First-principles data

Calculations on Ta₂Mg₂O₇ [Fd3̄m] with DFT (r2SCAN) (remark: without LO-TO splitting) yield a highest-frequency Γ mode without LO–TO splitting of 958 cm⁻¹.
With rVV10, we obtain for ordered GaTe₀.₅S₀.₅ [P3̄m1] (remark: without LO-TO splitting) a highest-frequency Γ mode without LO–TO splitting of 286 cm⁻¹.
With DFT (PBEsol), we obtain for ordered Zn₀.₅Cd₀.₅N₆ [P1] (remark: without LO-TO splitting) a highest-frequency Γ mode without LO–TO splitting of 2212 cm⁻¹.
Experimentally, BeTe (F-43m) has a highest zone-centre phonon of 461 cm⁻¹ (film, Raman scattering). With DFT (PBEsol), we obtain for beryllium telluride [P4₂/mnm] (remark: without LO-TO splitting) a highest-frequency Γ mode without LO–TO splitting of 511 cm⁻¹.
With PET-OMAD-S (machine-learned potential), we obtain for RhVNb₂ [P4/mmm] (+4.5% biaxial strain in (001), no Poisson relaxation) (remark: without LO-TO splitting) a highest-frequency Γ mode without LO–TO splitting of 244 cm⁻¹.
Calculations on Au₂NiSi [I4̄m2] with DFT (r2SCAN) (remark: without LO-TO splitting) yield a highest-frequency Γ mode without LO–TO splitting of 179 cm⁻¹.
Calculations on Lu₄SnC₂Bi [P6̄m2] (lattice fixed to that of Lu₄SnC₂Sb) with DFT (PBEsol) (remark: without LO-TO splitting) yield a highest-frequency Γ mode without LO–TO splitting of 519 cm⁻¹.
With r2SCAN+D3(BJ), we obtain for V₂CoS₆ [C2/m] (remark: without LO-TO splitting) a highest-frequency Γ mode without LO–TO splitting of 433 cm⁻¹.
Calculations on Lu3AuO6 [P-1] with DFT (PBEsol) (remark: without LO-TO splitting) yield a highest-frequency Γ mode without LO–TO splitting of 643 cm⁻¹.
Calculations on NiV [P4/mmm] with HISS+SOC (remark: without LO-TO splitting) yield a highest-frequency Γ mode without LO–TO splitting of 311 cm⁻¹.
Calculations on Ir₂GeSb [Pmc2₁] with DFT (PBEsol) (remark: without LO-TO splitting) yield a highest-frequency Γ mode without LO–TO splitting of 272 cm⁻¹.
With PET-OMat-S (machine-learned potential), we obtain for SnInAg₁₀ [C2/m] (remark: without LO-TO splitting) a highest-frequency Γ mode without LO–TO splitting of 150 cm⁻¹.
Calculations on KY2NbO6 [C2/m] with DFT (r2SCAN) (remark: without LO-TO splitting) yield a highest-frequency Γ mode without LO–TO splitting of 800 cm⁻¹.
With DFT (r2SCAN), we obtain for TiGa₃AlO₈ [Cm] (P = 10 GPa) (remark: without LO-TO splitting) a highest-frequency Γ mode without LO–TO splitting of 864 cm⁻¹.
With MACE-MPA-0 (machine-learned potential), we obtain for Ru₄NiCo₃ [Im3̄m] (lattice fixed to that of Co₃NiMn₄) (remark: without LO-TO splitting) a highest-frequency Γ mode without LO–TO splitting of 266 cm⁻¹.
Calculations on Si₅CGe₄ [I4̄m2] with DFT (PBEsol) (remark: without LO-TO splitting) yield a highest-frequency Γ mode without LO–TO splitting of 516 cm⁻¹.
Calculations on ordered Mg₀.₂Cd₀.₈S₀.₄Se₀.₆ [Imm2] ((001) plane strained biaxially by -1.5%) with DFT (r2SCAN) (remark: without LO-TO splitting) yield a highest-frequency Γ mode without LO–TO splitting of 340 cm⁻¹.
Calculations on NiAs-type magnesium telluride [P6₃/mmc] (under +3% shear between [11̄00] and [112̄0]) with DFT (LDA) (remark: without LO-TO splitting) yield a highest-frequency Γ mode without LO–TO splitting of 310 cm⁻¹.
Calculations on ordered Ga₀.₅Al₀.₅As₀.₇₅Sb₀.₂₅ [Cmm2] (uniaxial [010] strain of +2%) with DFT (PBEsol) (remark: without LO-TO splitting) yield a highest-frequency Γ mode without LO–TO splitting of 350 cm⁻¹.
With PET-OMat-S+D3(BJ) (machine-learned potential), we obtain for carbon ditelluride [Pa3̄] (remark: without LO-TO splitting) a highest-frequency Γ mode without LO–TO splitting of 1079 cm⁻¹.
Calculations on VTi3C4 [I4/mmm] with GFN1-xTB (tight binding) (remark: without LO-TO splitting) yield a highest-frequency Γ mode without LO–TO splitting of 564 cm⁻¹.
Calculations on AgCd2InS4 [I-42m] (at 6 GPa) with SevenNet-l3i5+D3(BJ) (machine-learned potential) (remark: without LO-TO splitting) yield a highest-frequency Γ mode without LO–TO splitting of 341 cm⁻¹.
With DFT (PBEsol), we obtain for Pd₂VTaSi₄ [P4/mmm] (remark: without LO-TO splitting) a highest-frequency Γ mode without LO–TO splitting of 351 cm⁻¹.
Calculations on Al₄Ti₂Zr [I4/mmm] with DFT (PBEsol) (remark: without LO-TO splitting) yield a highest-frequency Γ mode without LO–TO splitting of 405 cm⁻¹.